Calculated properties

With HSE, we obtain for the (111) face of cubic Ni3Sb (space group Pm-3m) (4.2 Å film) (remark: doubtful) a work function φ of 4.61 eV.
Calculations on neutral F at an interstitial site in orthorhombic O5RuW (space group Pmma) (28-atom cell, from the pure elements) with HSE (remark: doubtful: it includes the strain energy of another functional's geometry) yield an energy of formation of 0.07 eV.
With WC, we obtain for tetragonal Br2Cs (space group I4/mmm) a calculated lowest direct band-gap energy E_dir of 1.887 eV.
With r²SCAN, we obtain for tetragonal FH5Rb2Si (space group I4mm) an average volume per atom of 15.2 Å3/atom.
With DFT-LDA, we obtain for monoclinic Ba3CuPd3 (space group C2/m) an average DOS within approximately ±0.4 eV of the Fermi level of 0.385 states/eV per atom.
Calculations on monoclinic NbO14Sb3Sr4 (space group Cm) with GGA-PBEsol yield an effective mass of electrons of 0.44 m_0.
With optPBE-vdW, we obtain for Hf3Te (space group I-4) an enthalpy of formation of -0.29 eV per atom.
With r²SCAN, we obtain for triclinic Al5As2Sb4Si (space group P1) (close pair) (remark: doubtful: the reference from which the result counts may be unsound) an energy change ΔE on forming the pair from isolated defects of 0.031 eV.
With PBEsol+DMFT, we obtain for Fe13In2Ga (space group Amm2) a largest persistent d-electron local moment in the paramagnet of 2.336 Bohr magnetons and an instantaneous d-shell moment (maximum over sites) of 2.632 Bohr magnetons.
Calculations on BaLa3 (space group R-3m) with PET-OMAD-S (machine-learned potential) yield a bulk modulus K of 18 GPa.
In the lab, NaBiTi2O6 (alloy, R3c) shows a band gap of 3.26 eV (diffuse reflectance). Calculations on tetragonal NBT (space group P4mm) with DFT-LDA yield a calculated width of the largest electronic gap close to EF of 2.357 eV and a calculated electronic gap between occupied and empty levels of 2.357 eV.
With HSEsol, we obtain for a Sb substitutional in cubic vanadium (space group Im-3m) (1 in 32) an average DOS within approximately ±0.4 eV of the Fermi level of 1.068 states/eV per atom.
With PET-OMat-S (machine-learned potential), we obtain for Sc2Cu2Zn3 (space group C2/m) an enthalpy of formation of -0.30 eV per atom.
Calculations on tetragonal PdTi (space group P4/mmm) with r²SCAN yield an average DOS within approximately ±0.4 eV of the Fermi level of 1.129 states/eV per atom.
Calculations on Pb on the Bi site in tetragonal BiCuPd6 (space group P4/mmm) (1 in 4) with SG4 yield an average DOS within approximately ±0.4 eV of the Fermi level of 0.955 states/eV per atom.
Calculations on V substituting for S in BaMgS2O8 (space group R-3) (16.7% V) with r²SCAN yield a calculated width of the largest electronic gap close to EF of 3.503 eV and a calculated electronic gap between occupied and empty levels of 0.750 eV.